Simulation summary

Calculations on delta′-Ti2N with DFT (PBEsol) yield a density of states within about 0.2 eV of the Fermi energy of 0.423 states/eV per atom. With HSE06@PBE, we obtain for an atomically thin sheet of GaSe a CBM depth below vacuum of 3.30 eV. Calculations on Mg2SSe in P-4m2 (-0.8% uniaxial strain along [001]) with DFT (PBEsol) yield an average volume per atom of 24.2 A^3/atom. With DFT (PBEsol), we obtain for SrIn2Ag in P4/mmm, No. 123 a bulk modulus of 47 GPa. With GFN1-xTB (tight binding), we obtain for CaF2-type NiSi2 (-1% [111] uniaxial strain) (remark: without LO-TO splitting) a highest optical phonon frequency at Γ of 198 cm^-1. Calculations on TaNbO5 in P2/m, No. 10 (under biaxial strain of -1.2% in the (001) plane) with PET-MAD-S 1.6 (machine-learned potential) yield an average volume per atom of 17.5 A^3/atom. With DFT (PBEsol), we obtain for TaSbV2O10 in P4, No. 75 (under biaxial strain of +0.8% in the (001) plane) a theoretical minimum vertical band gap of 2.116 eV. Calculations on BaZrGe2 in Pmn21, No. 31 (+2% [010] uniaxial strain) with DFT (LDA) yield a maximum distance from Ge to its first-shell neighbors of 3.229 Å and an average transverse strain of -0.589 %. Calculations on Cu3TeS3Cl in R3m, No. 160 (strained +4.5% in shear between [1-100] and [11-20]) with DFT (PBEsol) (remark: doubtful) yield a m_h* (harmonic average over directions) of 0.826 m0. Calculations on zinc blende SiGe with GFN1-xTB (tight binding) yield a Hill-averaged shear modulus G_H of 39.08 GPa, a polycrystalline Young's modulus (Hill) of 100.1 GPa, a ΔE (vs. Imm2 phase) of 12.37 meV per atom, an isotropic Poisson ratio (VRH) of 0.281 and a Vickers hardness (empirical model) of 5.900 GPa. Calculations on cubic perovskite BaTiO3 (-2.4% [110] uniaxial strain) with DFT (r2SCAN) yield a softest optical mode frequency at q = 0 (negative if unstable) of -247.0 cm^-1. With PBE+D3(BJ), we obtain for ZrTe2 in P-3m1, No. 164 (pressure: 3 GPa) a lattice constant a of 3.776 Å, a c of 6.377 Å, a mass per unit volume of 7.303 g/cc, an average nearest-neighbor distance of 2.853 Å and an average of the 3 shortest interatomic distances from the Te site of 2.853 Å. In experiments on ZrTe2 (P-3m1) at ambient pressure, a = 3.946, c = 6.624 Å (single crystal, single-crystal X-ray diffraction) and the density is 6.38 g/cm³. With HSE06@PBE, we obtain for a sheet of MoS2 a theoretical minimum vertical band gap of 2.335 eV. With WC, we obtain for alpha-Ta5Si3 (under biaxial strain of +2.4% in the (001) plane) a theoretical VBM–CBM gap of 0.00 eV. Experimentally, unstrained Ta5Si3 (I4/mcm) has a band gap of 0 eV (metallic, no gap). Calculations on CdIn2HfO4 in P-3m1, No. 164 with r2SCAN+rVV10 (remark: doubtful) yield a density of states at the Fermi level of 0.142 states/eV per atom. Calculations on SrSnZr2O6 in P4/mmm, No. 123 with r2SCAN0 yield a theoretical VBM–CBM gap of 5.10 eV.